Simulation summary

HSE06 gives BaSnO3 in Cmcm a computed energy band gap of 3.81 eV. As measured, BaSnO3 (cubic perovskite, Pm-3m) has a band gap of 2.99 eV (single crystal, 300 K, optical absorption). WC gives Ir<sub>2</sub>BiSbP<sub>2</sub> in No. 4 a computed energy band gap of 0.46 eV. mBEEF predicts that Pb6S2Se3Te in P2/m has a computed energy band gap of 0.71 eV. HSE06 gives CsAgH<sub>2</sub>I<sub>4</sub> in No. 97 a computed energy band gap of 1.92 eV. DSH predicts that Cs<sub>2</sub>SeCl<sub>4</sub>Br<sub>2</sub> in No. 139 ((001) in-plane biaxial strain of +3%, no out-of-plane cell relaxation) has a computed energy band gap of 4.12 eV. PBEsol gives 4H-zinc sulfide in No. 186 a computed energy band gap of 2.12 eV. As measured, it has a band gap of 3.85 eV (4H). optB88-vdW gives BaCaZnMg in No. 216 a computed energy band gap of 0.00 eV. HSE06 predicts that CuAgCdSiS<sub>2</sub>Te<sub>2</sub> in No. 5 has a computed energy band gap of 1.04 eV.